How well do first-principles methods describe YbNi2B2C (I4/mmm)?

Lattice constant c. In the lab it is 10.598 Å (298 K), 10.633 Å (diffraction), 10.607 Å (298 K) and 10.643 Å (body-centred tetragonal LuNi2B2C-type, single crystal, 300 K, single-crystal X-ray diffraction). Calculations give 10.35 Å with r2SCAN meta-GGA.

Lattice constant a. Measurements give 3.483 Å (diffraction) and 3.474 Å (298 K). Calculations give 3.496 Å with r2SCAN meta-GGA.

Band gap. Measurements give 0 eV (a metal, no gap). Calculations give 0.00 eV with HSE06 hybrid DFT, 0.00 eV with r2SCAN meta-GGA and 0.00 eV with DFT (PBEsol).